First-principles data

With MS-PBEl, we obtain for Ru substituting for Fe in eldfellite (NaFeS₂O₈) (1 in 4) (remark: not the ground state; doubtful) a calculated largest eigenvalue gap in the neighborhood of the Fermi level of 0.444 eV.
Calculations on TiWCN [P3] with HSE06 yield an average DOS within approximately ±0.4 eV of the Fermi level of 0.263 states/eV per atom.
Calculations on a neutral In vacancy (next to 2 Co and 8 In) in CoIn₈ [P31m] (27-atom cell) with r²SCAN+rVV10 yield an average DOS within approximately ±0.4 eV of the Fermi level of 0.525 states/eV per atom.
With HSE06, we obtain for Lu substituting for Y in Y3AlO [Pm-3m] (1 in 24) a substitutional energy of 0.21 eV.
Calculations on a neutral Ba self-interstitial in BaCoSi [P4/nmm] (24-atom cell) with GGA-PBEsol yield a maximum atomic displacement in the host lattice of 0.398 Å.
With HSE06, we obtain for Nb₄VGa₃ [I4/mcm] an average DOS within approximately ±0.4 eV of the Fermi level of 0.453 states/eV per atom.
Calculations on CrCu₈ [I4/mmm] with GGA-PBEsol yield a magnetic moment per atom of 0.44 μ_B/atom.
With HSE06, we obtain for Hf substituting for Nb in scheelite LaNbO₄ (25% Hf) (remark: doubtful: this method may have relaxed the cell to another structure than the given one) a calculated largest eigenvalue gap in the neighborhood of the Fermi level of 3.543 eV, a calculated ε(lowest unoccupied) − ε(highest occupied) of 0.998 eV, a total magnetic moment per cell of 1 Bohr magnetons and a highest spin moment of any atom of 0.465 Bohr magnetons. In the lab, undoped LaNbO4 (monoclinic fergusonite, C2/c) shows a band gap of 4.35 eV (powder, UV-vis diffuse reflectance).
With HSE06, we obtain for Si substituting for Sn in VPd₉Sn₂ [P4/mmm] (1 in 4) (remark: doubtful) a total magnetic moment per cell of 3.654 Bohr magnetons.
Calculations on Ta11Ru [C2/m] with r²SCAN yield a unit cell dimension a of 8.050 Å, a b of 13.83 Å and a unit-cell edge length c of 4.632 Å.
Calculations on Fe substituting for Ti (site 1 of 2) in BaTiO₃ [C222₁] (1 in 6) with GGA-PBEsol yield a total magnetic moment per cell of 2 Bohr magnetons and a highest spin moment of any atom of 1.640 Bohr magnetons.
With AM05, we obtain for a neutral Mg antisite on the Ag site in Mg₈YAg₄ [C2/m] (26-atom cell) an average DOS within approximately ±0.4 eV of the Fermi level of 0.492 states/eV per atom.